crystal, symmetry, system, functional, volume [Å³/atom], observed
tetragonal Al5Cu3Y2, P4mm, -, r²SCAN, 17.6, -
tetragonal Au3Cs4Cl, I4/mmm, -, r²SCAN, 47.0, -
orthorhombic Ta3LaO9, Pnma, -, HSE06, 12.2, volume = 12.11 Å³/atom (diffraction)
AlBO3, P6322, -, r²SCAN, 8.1, AlBO3 (R-3c): volume = 7.91 Å³/atom (diffraction)
monoclinic Rh5Ga3O12, C2/c, -, r²SCAN, 11.0, -
orthorhombic SnGeO4, Cmmm, -, r²SCAN, 10.7, -
monoclinic ZnCdS4, P21/c, -, r²SCAN, 19.3, -
Cd3As2, P-4m2, no spin, r²SCAN, 25.8, "Cd3As2 (I41/acd): volume = 25.36 Å³/atom (100 K, diffraction)"